Simulation summary

Compound; Space group; Case; Method; Remark; Result; measured
Li2Ba4SrGa2P4H2S2; P2_1/c, #14; -; r²SCAN; -; "shear modulus 30 GPa; elastic modulus (E) 74 GPa"; -
Na2Cd2Te3; C2/c, #15; temperature: 300; Boltzmann equation in PET-MAD, on a structure that the potential relaxed and DFT didn't; -; "ratio of coherences' conductivity κC to total lattice thermal conductivity at 300 K (Boltzmann equation, machine-learned force field) 36.00 %; relative contribution of four-phonon processes to the scattering of heat-carrying modes at 300 K, from the Boltzmann transport equation with a machine-learned potential 25.0 %; phonon mean free path at 50% cumulative lattice thermal conductivity at 300 K (BTE, machine-learning potential) 15.0 nm; lattice thermal conductivity along the a axis at 300 K from the Boltzmann transport equation with a machine learning interatomic potential 0.37 W/m·K; BTE-calculated LTC along the b axis at 300 K using a machine-learning force field (MLFF) 0.53 W/m·K; c-axis lattice thermal conductivity at 300 K from the Boltzmann transport equation with a machine-learned potential 0.46 W/m·K"; -
Hf2ZrB4P; P-6m2; -; r²SCAN; -; volume per atom 12 Å^3/atom; -
MgGeTe2; R-3m; -; r2SCAN+rVV10; -; "crystallographic density Dx 5.52 g/cm^3; decomposition energy ΔEd (compound minus competing phases) 80 meV per atom; atomization energy per atom 3.19 eV per atom"; -
Sr18NiTi6Ge2O36; Fmmm, #69; -; r²SCAN; -; enthalpy of formation -3.1 eV per atom; -
K2Hf3O6(O2); C2/m, #12; -; HSE06; -; magnetic moment 0.0 Bohr magnetons per atom; -
rutile GeO2; -; temperature: 300, grain: 20; Boltzmann equation in r2SCAN; -; "r2SCAN BTE lattice thermal conductivity at 300 K, averaged over x, y and z 46.75 W/m·K; lattice contribution to the thermal conductivity along the least conducting axis at 300 K, calculated by solving the BTE with the r²SCAN functional 39.01 W/m·K; ratio of maximum to minimum directional lattice thermal conductivity at 300 K from the Boltzmann transport equation with the r2SCAN functional 1.60; mean relative phonon linewidth at 300 K (BTE, r2SCAN) 0.86 %; relative coherence contribution to the lattice thermal conductivity at 300 K (BTE, r2SCAN) 0.56 %; isotropically averaged lattice contribution to the thermal conductivity for a crystallite size of 20 nm at 300 K (DFT, r2SCAN) 14.4 W/m·K"; GeO2 (P42/mnm): thermal conductivity = 52.9 W/(m K) (film, 1100 nm, along c, 300 K, time-domain thermoreflectance)
CaV2O6(001); I4/mmm, #139; -; r²SCAN; -; surface energy per unit area 0.0 J/m²; -
Ca2Ni3O8; C2/m; -; r2SCAN+U+rVV10; -; magnetic moment 0.0 Bohr magnetons per atom; -
Ag3NbSe4; P-43m; temperature: 900, bands: hse06, carriers: electrons, doping: 19; perturbation theory (r2SCAN); -; high-frequency dielectric constant ε∞ used in the AMSET calculation 5.5; -
Mg2MnCu3Sb3; Imm2; -; r²SCAN; -; "shear modulus 43 GPa; elastic modulus (E) 109 GPa"; -
Ru4Os5Ga3Al3Si9; P-1, #2; temperature: 300; r²SCAN; -; cutoff MFP giving half of the total lattice thermal conductivity at 300 K by the BTE with the r2SCAN meta-GGA 78.6 nm; -
ScAs2S2; R-3m, #166; -; rev-vdW-DF2; -; enthalpy of formation -1.0 eV per atom; -
Ba2PdF6; Cmce, #64; -; r2SCAN+rVV10; -; calculated band-gap energy 2.2 eV; -
Cu3Ta4O12; Im-3, #204; -; r2SCAN+U; the magnetic order is undecided; "maximum atomic magnetic moment μ_max 0.27 Bohr magnetons; magnetic polarization J 0.05 T; unsigned degree of spin polarisation at EF 100 %; energy gain of the FM state over the most stable alternative spin configuration 1 meV per magnetic atom"; -
Fe2Cr3O12; Pbcn, #60; -; r2SCAN+U; -; magnetic moment 0.0 Bohr magnetons per atom; -